First-principles data

[PET-OMat-S (machine-learned potential)] monoclinic MoSnPt2S8 in C2/m: frequency of the lowest Γ-point optical mode (negative values denote imaginary frequencies) = -94.07 cm^-1
[MACE-MPA-0 (machine-learned potential)] ScCu2GaO4 in P-3m1: frequency of the lowest Γ-point optical mode (negative values denote imaginary frequencies) = 51.15 cm^-1
[MACE-MPA-0 (machine-learned potential)] tetragonal IrCu in P4/mmm: frequency of the lowest Γ-point optical mode (negative values denote imaginary frequencies) = 143.6 cm^-1
[MACE-MPA-0+D3(BJ) (machine-learned potential)] rhombohedral InSbSe3 in R3m, (0001) biaxial strain, ε = -1.5%: frequency of the lowest Γ-point optical mode (negative values denote imaginary frequencies) = 43.41 cm^-1
[CHGNet 0.3.0 (machine-learned potential)] trigonal ordered GaP0.5As0.5 in P3m1, under 3 GPa: frequency of the lowest Γ-point optical mode (negative values denote imaginary frequencies) = 63.10 cm^-1
[rigid-ion Morse (force field)] trigonal ordered Mg0.5Zn0.5O in P3m1, (0001) biaxial strain, ε = +2.4%: frequency of the lowest Γ-point optical mode (negative values denote imaginary frequencies) = 161.6 cm^-1
[DFT-PBE] trigonal MgZn2Se3 in P3m1: frequency of the lowest Γ-point optical mode (negative values denote imaginary frequencies) = 40.90 cm^-1
[SevenNet-0 (machine-learned potential)] ScAlO3 in R3c, +3% biaxial strain in the (0001) plane, other dimensions held: frequency of the lowest Γ-point optical mode (negative values denote imaginary frequencies) = 206.5 cm^-1
[DFT (LDA)] berlinite (AlPO4) in P3121: frequency of the lowest Γ-point optical mode (negative values denote imaginary frequencies) = 46.50 cm^-1, direction-averaged optical dielectric constant = 2.468, mean long-wavelength refractive index = 1.571, refractive index difference n_e − n_o = 0.010; vs expt.: electronic permittivity 2.35 (along c, optical value quoted from Weber's handbook), refractive index 1.529 (berlinite, hexagonal, at 589 nm)
[DFT-PBEsol] MgIn2Te4 in I-4, on the lattice of CdIn2Te4: frequency of the lowest Γ-point optical mode (negative values denote imaginary frequencies) = 47.49 cm^-1
[PET-OMat-S (machine-learned potential)] tetragonal ScZrMnCo in P4mm: frequency of the lowest Γ-point optical mode (negative values denote imaginary frequencies) = 120.2 cm^-1
[DFT-PBEsol] trigonal ordered In0.75Al0.25N in P3m1, at the lattice parameters of Ga3AlN4: frequency of the lowest Γ-point optical mode (negative values denote imaginary frequencies) = -49.01 cm^-1
[PET-OMat-S (machine-learned potential)] hexagonal MoRu2Ni in P-6m2: frequency of the lowest Γ-point optical mode (negative values denote imaginary frequencies) = 104.4 cm^-1
[PET-OMAD-S (machine-learned potential)] cubic CuW2O6 in Fm-3m: frequency of the lowest Γ-point optical mode (negative values denote imaginary frequencies) = -163.1 cm^-1
[EAM (force field)] orthorhombic Ta4NiAl11 in C222 (remark: doubtful: it relaxed to a cell whose proportions differ from the given one's by over 8%): frequency of the lowest Γ-point optical mode (negative values denote imaginary frequencies) = -31.84 cm^-1
[SevenNet-l3i5 (machine-learned potential)] monoclinic ordered YTa0.5Nb0.5O4 in C2: frequency of the lowest Γ-point optical mode (negative values denote imaginary frequencies) = 111.2 cm^-1